Calculated properties

WC run on Ba2MnO6Ti (#225) (remark: not the ground state) finished: calculated widest gap near the Fermi level = 0.936 eV, calculated gap between filled and empty levels = 0.936 eV
r²SCAN+D3(BJ) run on BiSbTe3 (#12), Bi_Sb^0 defect, supercell size: 30 atoms finished: calculated widest gap near the Fermi level = 0.284 eV, calculated gap between filled and empty levels = 0.284 eV
HSE06@PBE run on ordered Ge0.25Si0.75O2 (#65) finished: calculated widest gap near the Fermi level = 5.572 eV, calculated gap between filled and empty levels = 5.572 eV
PBE+D3(BJ) run on 2H β-gallium(II) selenide, Se_i^0 defect, supercell size: 32 atoms finished: calculated widest gap near the Fermi level = 0.681 eV, calculated gap between filled and empty levels = 0.681 eV; vs expt.: undoped GaSe (P63/mmc): band gap 2.0 eV
revPBE run on Ge2Si3 (Cm), In substituting for Si (site 3 of 6), 1 in 18 finished: calculated widest gap near the Fermi level = 0.583 eV, calculated gap between filled and empty levels = 0.000 eV
WC run on AlGaIn4N6 (#156), Ga_In^0 defect (site 4 of 4), supercell size: 36 atoms finished: calculated widest gap near the Fermi level = 0.366 eV, calculated gap between filled and empty levels = 0.366 eV
HSE06 run on r-boron nitride (#160), O_i^0 defect, supercell size: 50 atoms finished: calculated widest gap near the Fermi level = 4.808 eV, calculated gap between filled and empty levels = 4.808 eV; vs expt.: undoped BN (3-layer polytype, R3m): optical gap 5.95 eV (8 K, micro-photoluminescence)
r²SCAN+D3(BJ) run on 1T-hafnium disulphide, P_S defect, 1-in-18 replacement finished: calculated widest gap near the Fermi level = 0.979 eV, calculated gap between filled and empty levels = 0.000 eV; vs expt.: undoped HfS2 (1T octahedral layered, P-3m1): band gap 1.96 eV
HSE06 run on ordered Ge1.5Sn1.5N4 (#5) finished: calculated widest gap near the Fermi level = 1.922 eV, calculated gap between filled and empty levels = 1.922 eV
HSE06 run on rutile titania, Ta_Ti defect, doped with 25% tantalum and biaxially strained by -1% in the (001) plane finished: calculated widest gap near the Fermi level = 2.997 eV, calculated gap between filled and empty levels = 0.000 eV, net spin moment of the cell = 1 μB, largest spin moment on one atom = 0.384 μB; vs expt.: undoped TiO2 (rutile, P42/mnm): band gap 3.0 eV (bulk)
LDA run on ordered Si0.5Ge2.5N4 (#6), v_N^0 defect (site 7 of 8), supercell size: 28 atoms finished: calculated widest gap near the Fermi level = 1.083 eV, calculated gap between filled and empty levels = 0.000 eV
HSE06 run on GeSi5N8 (I-4), Bi substituting for Si (site 2 of 2), 1 in 10 finished: calculated widest gap near the Fermi level = 1.620 eV, calculated gap between filled and empty levels = 0.836 eV, largest spin moment on one atom = 0.155 μB
PBE0@PBE run on SSe5Sn3 (#156), v_Se^0 defect (site 1 of 5), supercell size: 36 atoms finished: calculated widest gap near the Fermi level = 1.395 eV, calculated gap between filled and empty levels = 1.395 eV; vs expt.: undoped SSe5Sn3 (alloy, P-3m1): optical gap 1.41 eV (300 K, piezoreflectance)
HSE06+D3(BJ) run on thoria (#139), Cl_O defect, -2% (001) epitaxial strain, dopant fraction 1/16 finished: calculated widest gap near the Fermi level = 5.293 eV, calculated gap between filled and empty levels = 0.000 eV, net spin moment of the cell = 1 μB, largest spin moment on one atom = 0.030 μB; vs expt.: undoped ThO2 (Fm-3m): optical gap 6.0 eV (approximate value)
HSE03 run on inverse spinel Mg2SnO4 (Imma) finished: calculated widest gap near the Fermi level = 3.965 eV, calculated gap between filled and empty levels = 3.965 eV
PBE0 run on β-silicon nitride (#176), v_N^0 defect (site 1 of 2), supercell size: 28 atoms (remark: doubtful) finished: calculated widest gap near the Fermi level = 1.965 eV, net spin moment of the cell = 0.000 μB, largest spin moment on one atom = 0.000 μB; vs expt.: undoped Si3N4 (amorphous): band gap 5.0 eV (298 K)
TPSS run on Ge2SeSnTe2 (#8) finished: calculated widest gap near the Fermi level = 0.362 eV, calculated gap between filled and empty levels = 0.362 eV
PBEsol run on CaO2Zn (#156), Cl_O defect (site 6 of 6), with 4.17% chlorine (remark: doubtful: the moment doesn't fit the electron count, so bands are partly filled on this k-mesh) finished: calculated widest gap near the Fermi level = 1.446 eV, calculated gap between filled and empty levels = 0.000 eV
HSE03 run on Pt2S6Sn, Se_S defect (next to 1 Pt and 2 Sn) in a sheet, 1-in-18 replacement finished: calculated widest gap near the Fermi level = 2.079 eV, calculated gap between filled and empty levels = 2.079 eV
WC run on LuGaO3 (P63cm) finished: calculated widest gap near the Fermi level = 2.737 eV, calculated gap between filled and empty levels = 2.737 eV
PBE+D3(BJ) run on Ga2SeS (P-6m2), neutral Se vacancy, 32-atom cell finished: calculated widest gap near the Fermi level = 0.460 eV, calculated gap between filled and empty levels = 0.460 eV
PBE0 run on ordered In0.25Ga0.75Te0.25Se0.75 (#156), P_Se defect (site 2 of 3), 1-in-12 replacement finished: calculated widest gap near the Fermi level = 0.501 eV, calculated gap between filled and empty levels = 0.000 eV
rVV10 run on 2H-WSe2 (P63/mmc), P substituting for Se, 1 in 16 finished: calculated widest gap near the Fermi level = 0.640 eV, calculated gap between filled and empty levels = 0.000 eV; vs expt.: undoped WSe2 (2H, P63/mmc): band gap 1.2 eV (bulk, indirect)
PBE run on ordered Ga0.5Al0.5P0.5Sb0.5 (#160) finished: calculated widest gap near the Fermi level = 0.293 eV, calculated gap between filled and empty levels = 0.293 eV